Q: What does r²SCAN+D3(BJ)-ATM+SOC give for WPtAg [P4/nmm] (under biaxial strain of +1.2% in the (001) plane)?
A: The cell volume per atom is 16.0 Å^3/atom.

Task: estimate the HSE06 hybrid DFT result for Ba₂ZrTaO₆ [Fm-3m] (remark: doubtful: it includes the strain energy of another functional's geometry).
Answer: E_f -3.22 eV atom⁻¹

Q: What does HSE06 hybrid DFT give for Ti4AlGe [I422] (remark: without LO-TO splitting)?
A: The highest optical phonon frequency at Γ is 434 1/cm.

Task: estimate the HSE06+D3(BJ) result for WMoS₃Te [P3m1] (remark: without LO-TO splitting).
Answer: highest optical phonon frequency at Γ 488 1/cm

Q: What does BLYP give for GaB₃As₃Bi [P3m1]?
A: The lowest ω_opt(Γ) (< 0 if imaginary) is 57.01 1/cm.

Q: What does r2SCAN meta-GGA give for Zn₃Y₆Al₂In [Immm]?
A: The theoretical density is 5.256 g/cm^3, the mean nearest-neighbour (NN) spacing is 3.095 Å, the lattice constant a is 5.108 Å, the b-axis length is 7.246 Å, the cell parameter along the c axis is 15.34 Å and the average Zn-site bond length (8 nearest neighbors) is 3.132 Å.

Q: What does HISS give for Ga₂STe₂ [Imm2]?
A: The cell volume per atom is 28.8 Å^3/atom.

Q: What does HSE06 hybrid DFT give for YAuCu [I4mm]?
A: The lowest ω_opt(Γ) (< 0 if imaginary) is 90.21 1/cm.

Task: estimate the BEEF-vdW result for BaCaLaNbO₆ [I-4].
Answer: E_f -3.08 eV atom⁻¹

Q: What does HSE06 hybrid DFT give for Lu₂TeS [R3m]?
A: The cell volume per atom is 23.1 Å^3/atom.

Task: estimate the HSE06 hybrid DFT result for LuGa₄AlP₆ [P3m1].
Answer: calculated band gap 1.83 eV

Q: What does r2SCAN meta-GGA give for BiAlS₃ [P2₁/m]?
A: The E_f is -0.80 eV atom⁻¹.

Q: What does MACE-MPA-0 (machine-learned potential) give for Sr₂LuFeO₆ [Fm-3m] (remark: not the ground state)?
A: The isotropic shear modulus μ (Hill approximation) is 62.71 GPa, the E_VRH is 160.4 GPa, the stiffness matrix element C11 is 215.7 GPa, the stiffness matrix element C12 is 73.67 GPa, the stiffness matrix element C44 is 57.70 GPa and the Poisson's ratio (Hill) is 0.279.

Q: What does r2SCAN meta-GGA give for PtAg3 [Pm-3m] (remark: without LO-TO splitting)?
A: The highest optical phonon frequency at Γ is 177 1/cm.

Task: estimate the PET-OMat-S+D3(BJ) (machine-learned potential) result for ZrSnS₄ [P3m1] (superlattice, 1/1 stacking).
Answer: cell volume per atom 22.4 Å^3/atom

Task: estimate the r2SCAN meta-GGA result for RbAuSeTe₂ [C2/c].
Answer: lowest ω_opt(Γ) (< 0 if imaginary) 12.09 1/cm

Q: What does rMS-RPBEl give for V2Ag2C [R-3m]?
A: The cell volume per atom is 13.5 Å^3/atom.

Q: What does DFT (PBEsol) give for SrVO₂ [C2/m]?
A: The Debye temperature from elastic wave velocities is 561.4 K.

Q: What does r2SCAN meta-GGA give for MoN [P6₃/mmc] (at 6 GPa)?
A: The change in cell volume is -1.557 %.

Task: estimate the optPBE-vdW result for Ca₃SiO [Imma].
Answer: cell volume per atom 21.1 Å^3/atom
In the lab, Ca3SiO (Pnma) shows a volume of 20.98 Å³/atom (diffraction).

Q: What does r²SCAN+rVV10 give for hexagonal MoTe₂ (-1% [0001] uniaxial strain)?
A: The lowest ω_opt(Γ) (< 0 if imaginary) is 25.55 1/cm, the isotropic average of the lattice thermal conductivity tensor at 300 K is 18.96 W/m·K, the lattice thermal conductivity κ_⊥ (normal to c) at 300 K is 26.89 W/m·K, the κ_L,c(300 K) is 3.112 W/m·K and the isotopically pure lattice thermal conductivity κ_pure at 300 K, averaged over x, y and z is 20.36 W/m·K.
Measurements on unstrained MoTe2 (P63/mmc) find a thermal conductivity of 2.5 W/(m K) (single crystal, along c, 300 K, TDTR) and a thermal conductivity of 19 W/(m K) (single crystal, in the basal plane, 300 K, beam-offset TDTR).

Q: What does AM05 give for LaPtGa3 [I4mm]?
A: The near-Fermi-level density of states (DOS, window half-width ≈ 0.2 eV) is 0.450 states/eV per atom.

Q: What does DFT (PBEsol) give for Gd₃ScO [Pm-3m] (under biaxial strain of +1.2% in the (001) plane) (remark: not the ground state; without LO-TO splitting)?
A: The highest optical phonon frequency at Γ is 332 1/cm.

Task: estimate the r2SCAN meta-GGA result for CaNi3B [P4mm].
Answer: cell volume per atom 12.4 Å^3/atom